Calculated properties

1. Cs2LiAlCl6 [P-3m1]: r²SCAN+rVV10 V/N 26.1 Å^3/atom
2. Zn2CuF8 [No. 2]: r²SCAN+rVV10 V/N 11.4 Å^3/atom
3. Ba2PdO6H6 [No. 14]: DFT (r2SCAN) V/N 11.2 Å^3/atom
4. Pt7ZrGe2 [No. 139]: DFT (r2SCAN) V/N 16.4 Å^3/atom
5. C6H12Cl2HgN4O3 [No. 2]: r²SCAN+rVV10 V/N 10.3 Å^3/atom; vs observed: volume 10.76 Å³/atom (294 K, diffraction)
6. TlCdBr2F [P21/m]: r²SCAN+rVV10 V/N 26.8 Å^3/atom
7. ScAg2 [Cmcm]: DFT (r2SCAN) V/N 18.8 Å^3/atom
8. FeCo5 [P4/mmm]: DFT (r2SCAN) V/N 11.0 Å^3/atom
9. WRb2Br4Cl2 [No. 12]: r²SCAN+U+rVV10 V/N 30.5 Å^3/atom
10. Al2Ga2AgY [No. 164]: DFT (r2SCAN) V/N 18.5 Å^3/atom
11. MgCoO3 [P-1]: r²SCAN+U V/N 9.4 Å^3/atom
12. Au4Mg2YSr [No. 166]: DFT (r2SCAN) V/N 22.8 Å^3/atom
13. U3NaK3S8 [No. 166]: r²SCAN+rVV10 V/N 27.4 Å^3/atom
14. ZnCuPtRh [No. 216]: DFT (r2SCAN) V/N 13.3 Å^3/atom
15. MgUI6 [P-31m]: r²SCAN+rVV10 V/N 41.3 Å^3/atom
16. C9H11Br2NO2 [No. 2]: r²SCAN+rVV10 V/N 9.6 Å^3/atom